Computed values

According to PBEsol, FeNi3S4 [P-43m] has a bulk elastic modulus of 54 GPa.
At the PBEsol level, FeIn5 [I4/mcm] shows a bulk elastic modulus of 60 GPa.
According to r²SCAN, In₄GeBi₂Te [I-42m, no. 121] (on the lattice of In4GeSb2Te) has a bulk elastic modulus of 48 GPa.
At the PET-MAD-S 1.6 (machine-learned potential) level, InGaB₂As₄ [Cm, no. 8] shows a bulk elastic modulus of 88 GPa.
According to r²SCAN, AgIrPt4Al8 [P2/m] has a bulk elastic modulus of 167 GPa.
According to SevenNet-l3i5 (machine-learned potential), PdPb₃P₄ [I-42m, no. 121] has a bulk elastic modulus of 80 GPa.
According to PBEsol, Sc₅Co₄Pb [P4/mmm, no. 123] has a bulk elastic modulus of 95 GPa.
At the PET-OMat-S (machine-learned potential) level, Cr₄Ga [I4/m, no. 87] shows a bulk elastic modulus of 196 GPa.
According to GFN1-xTB (tight binding), HgPb3Se2Te2 [Cmmm] has a bulk elastic modulus of 86 GPa.
According to PBEsol, Ca₃Ag₂Sn [P4/mmm, no. 123] has a bulk elastic modulus of 43 GPa.
At the SevenNet-0 (machine-learned potential) level, Ru₂Ir₃Co [Amm2, no. 38] shows a bulk elastic modulus of 303 GPa.
At the PET-OMat-S (machine-learned potential) level, YFeIn [C2/m, no. 12] shows a bulk elastic modulus of 66 GPa.
At the PBEsol level, Sc₃Ru₂Ga [P4/mmm, no. 123] shows a bulk elastic modulus of 125 GPa.
At the r²SCAN level, CdSb₂ [P-3m1, no. 164] shows a bulk elastic modulus of 44 GPa.
At the r²SCAN level, GeSiO₄ [Cmmm, no. 65] (on the lattice of SnSiO4) shows a bulk elastic modulus of 122 GPa.
At the PBEsol level, LiNbTe₂ [P6₃/mmc, no. 194] shows a bulk elastic modulus of 56 GPa.
According to SevenNet-0 (machine-learned potential), SrCuCl4 [I4/mcm] has a bulk elastic modulus of 34 GPa.
According to rev-vdW-DF2, TiMoS₂Te₂ [P-6m2, no. 187] (on the lattice of HfMoS2Te2) (remark: doubtful: a control may not isolate what it is meant to, or may not be quite as described) has a bulk elastic modulus of 28 GPa.
Experiment gives V3Ge (Pm-3n) a bulk modulus of 173 GPa (4.2 K). At the r²SCAN level, V₃Ge [Cmcm, no. 63] shows a bulk elastic modulus of 193 GPa.
According to LDA, Cu3Au-type TiIr₃ (at 2 GPa) has a bulk elastic modulus of 353 GPa.
According to r²SCAN, Y4PdCu2Zn [R-3m] has a bulk elastic modulus of 77 GPa.
According to HSE06, Au₂NiIn [I4/mmm, no. 139] has a bulk elastic modulus of 139 GPa.
According to PET-OMat-S (machine-learned potential), Co₂CuAl₄ [I4/mmm, no. 139] has a bulk elastic modulus of 106 GPa.
At the r²SCAN level, Pt₆Cu₂Zn [Fmmm, no. 69] shows a bulk elastic modulus of 229 GPa.
At the MACE-MPA-0 (machine-learned potential) level, TiNiAl₆ [C2, no. 5] shows a bulk elastic modulus of 118 GPa.
According to PET-OMat-S (machine-learned potential), Li4Cu3 [I4/mmm] has a bulk elastic modulus of 35 GPa.
At the PET-MAD-S 1.6 (machine-learned potential) level, CaHgGe [Pnma, no. 62] shows a bulk elastic modulus of 53 GPa.
Experimentally, unstrained CuAlS2 (chalcopyrite, I-42d) has a bulk modulus of 99 GPa. At the PET-OMat-S (machine-learned potential) level, copper aluminium disulphide (CuAlS₂) [P4₂/m, no. 84] (on the lattice of CuAlSe2) shows a bulk elastic modulus of 5 GPa.
According to r²SCAN, BaPbHgO2Br2 [Cm] has a bulk elastic modulus of 34 GPa.
At the PBEsol level, RbBaAs [P-62m, no. 189] shows a bulk elastic modulus of 25 GPa.
According to MACE-MPA-0 (machine-learned potential), Ca3SnSe4 [P4/mmm] has a bulk elastic modulus of 47 GPa.
According to r²SCAN, Nb₂Ge [I4/mmm, no. 139] has a bulk elastic modulus of 180 GPa.